r2SCAN+U run on rhombohedral Cd2FeSbO6 in R3 finished: E_f = -1.6 eV atom⁻¹
PBE run on monoclinic CsCrP2S7 in C2 finished: volume = 28 A^3/atom [experiment: volume = 24.93 Å³/atom (290 K, diffraction)]
HSE06 run on orthorhombic CaCdO2 in Pmmm finished: theoretical Eg (direct) = 2.74 eV, density ρ = 5.73 g/cm^3, E_compound − E_competing phases = 8 meV per atom [experiment: Cd0.5Ca0.5O (alloy, Fm-3m): optical gap = 2.83 eV]
PBE run on L12 ScGa3 in Pm-3m finished: volume = 17 A^3/atom [experiment: volume = 17.17 Å³/atom (diffraction)]
PBE run on hexagonal Ce3MnBi5 in P63/mcm finished: volume = 29 A^3/atom [experiment: volume = 28.70 Å³/atom (193 K, diffraction)]
r2SCAN+rVV10 run on cubic HgSc2Se4 in Fd-3m finished: magnetic moment = 0.0 μB per atom
r2SCAN run on TaVOs in I4mm finished: compression modulus = 273 GPa
HSE06 run on monoclinic Rb2Ba3Cu2Sb2S10 in C2/m finished: theoretical Eg (direct) = 2.37 eV
r2SCAN+rVV10 run on monoclinic FeSeCl8 in Cm finished: theoretical Eg (direct) = 0.87 eV
an optimally tuned hybrid (PBE-based, with a spin-orbit correction) run on BaAg2GeS4 in I-42m finished: theoretical direct–fundamental bandgap difference (optimally tuned hybrid functional) = 0.44 eV
PBE run on trigonal LiCoS2 in P-3m1 finished: magnetic moment = 0.0 μB per atom
PBE run on tetragonal PuSnAsP in P4/nmm finished: largest site-resolved magnetic moment = 4.69 Bohr magnetons, saturation magnetization = 0.60 T, magnitude of the spin polarization at the Fermi level = 91 %, energy change from FM to the most stable non-FM ordering = 32 meV per magnetic atom